DFT (LDA) run on CrMn₂Ga (space group Fm-3m, no. 225) (remark: doubtful: it includes the strain energy of another functional's geometry) finished: ΔH_f = 0.47 eV per atom
r²SCAN+D3(BJ) run on Ba3AsCl3 (space group Pm-3m), on the lattice of Sr3AsCl3 finished: calculated min. direct gap = 0.506 eV
r²SCAN+D3(BJ)+SOC run on RuMo5Al2 (space group P-4m2) finished: density of states N(E) averaged over approximately E_F ± 0.2 eV = 0.547 states/eV per atom
HSE12s run on MgNiO₂ (space group P4/mmm, no. 123) finished: volume per atom = 9.1 Å^3/atom
DFT (LDA) run on Al₃PSb₂ (space group I-4m2, no. 119), at 1.5 GPa finished: calculated bandgap energy = 0.78 eV
MS0 run on Zr₆Al₂GaC₃ (space group C2/m, no. 12), -3% biaxial strain in the (001) plane finished: density of states N(E) averaged over approximately E_F ± 0.4 eV = 0.384 states/eV per atom
DFT (PBEsol) run on ZnGeO₃ (space group R-3c, no. 167) finished: ΔH_f = -1.44 eV per atom
PET-OMAD-S (machine-learned potential) run on half-Heusler ZrPtPb finished: B_0 = 130 GPa
rev-vdW-DF2 run on LuScCF₂ (space group C2/m, no. 12) (remark: doubtful) finished: directional harmonic mean hole mass ⟨1/m_h*⟩⁻¹ = 0.844 m0
r²SCAN+D3(BJ)-ATM run on Mg₂Pd₃Sn (space group P-3m1, no. 164) finished: volume per atom = 16.2 Å^3/atom
HISS run on Pt₃O₈ (space group R-3, no. 148) finished: volume per atom = 10.2 Å^3/atom
DFT (PBEsol) run on MgPbSe2 (space group P-3m1) finished: elastic stiffness constant C13 = 38.45 GPa, elastic stiffness constant C33 = 117.0 GPa, elastic stiffness constant C44 = 37.02 GPa, polycrystalline Poisson's ratio ν (Hill average) = 0.283, v_L (polycrystal) = 3.842 km/s, v_t (polycrystal) = 2.115 km/s
DFT (PBEsol) run on NiAg₅ (space group Cmmm, no. 65) finished: density of states N(E) averaged over approximately E_F ± 0.2 eV = 0.389 states/eV per atom, Hill shear modulus = 39.38 GPa, Young's modulus E in the Hill approximation = 107.4 GPa, polycrystalline Poisson's ratio ν (Hill average) = 0.364, v_L (polycrystal) = 4.163 km/s, v_t (polycrystal) = 1.925 km/s
DFT (PBEsol) run on ordered Ag₂Si₀.₅Ge₀.₅SeS₂ (space group Cm, no. 8) finished: volume per atom = 22.3 Å^3/atom
hybrid DFT (HSE06) run on K₂RbYI₆ (space group R3, no. 146) finished: calculated min. direct gap = 4.726 eV
DFT (PBEsol) run on BaCa₂Se₂S (space group Imm2, no. 44) finished: calculated bandgap energy = 1.89 eV
DFT (r2SCAN) run on MgScCu₂ (space group P6₃/mmc, no. 194) (remark: without LO-TO splitting) finished: highest optical phonon frequency at Γ = 299 cm⁻¹
PBEsol+D3(BJ) run on alpha-O (space group C2/m), at 1.5 GPa finished: minimum optical phonon frequency ω_min at the Γ point (imaginary modes negative) = 144.0 cm⁻¹
PET-OMat-S (machine-learned potential) run on In2AlP2As (space group P3m1), -0.5% biaxial strain in the (0001) plane finished: volume per atom = 25.2 Å^3/atom
DFT (PBEsol) run on MgLuNO (space group Pmc21), on the lattice of MgLaNO finished: static dielectric constant = 11.8
DFT (r2SCAN) run on BaTlO₆I (space group P312, no. 149) (remark: doubtful) finished: directional harmonic mean hole mass ⟨1/m_h*⟩⁻¹ = 5.793 m0
DFT (r2SCAN) run on Sr2Pt3Ge (space group R-3m) finished: B_0 = 112 GPa
DFT (PBEsol) run on B20 CoSi (space group P2₁3, no. 198) (remark: without LO-TO splitting) finished: highest optical phonon frequency at Γ = 441 cm⁻¹ [measured: highest zone-centre phonon = 420 cm⁻¹ (single crystal, infrared reflectivity)]
DFT (r2SCAN) run on Hf₂ZrVN₂ (space group Pm, no. 6), on the lattice of Hf2TiVN2 finished: average nearest-neighbor distance = 2.102 angstrom, mean distance between the zirconium site and the 3 closest atoms = 2.179 angstrom
hybrid DFT (HSE06) run on SrAg2Al3 (space group P6/mmm), on the lattice of SrPd2Al3 finished: calculated bandgap energy = 0.00 eV
DFT (r2SCAN) run on AuCrO₂ (space group Cmcm, no. 63) finished: ΔH_f = -1.59 eV per atom
GFN1-xTB (tight binding) run on zinc-blende BAs, +0.8% uniaxial strain along [110] (remark: without LO-TO splitting) finished: highest optical phonon frequency at Γ = 702 cm⁻¹ [measured: unstrained BAs (zinc blende, F-43m): highest zone-centre phonon = 698 cm⁻¹ (single crystal, 294 K, Raman spectroscopy)]
r²SCAN+rVV10 run on YCuOSe (space group P4/nmm), at 2.5 GPa finished: volume per atom = 15.7 Å^3/atom
HISS run on BeHg₃S₄ (space group I-42m, no. 121) finished: calculated min. direct gap = 1.862 eV, directional harmonic mean hole mass ⟨1/m_h*⟩⁻¹ = 0.328 m0, Hill shear modulus = 27.44 GPa, Young's modulus E in the Hill approximation = 73.26 GPa, elastic stiffness constant C11 = 97.94 GPa, elastic stiffness constant C12 = 62.52 GPa
r²SCAN+D3(BJ) run on ordered AlTe₀.₇₅S₀.₂₅ (space group Cm, no. 8) finished: ΔH_f = -0.54 eV per atom
DFT (r2SCAN) run on Zr₂MoPd (space group P4/mmm, no. 123) finished: calculated bandgap energy = 0.00 eV
TASK run on Ge2SeTe (space group R3m) finished: electron effective mass m* = 0.23 m0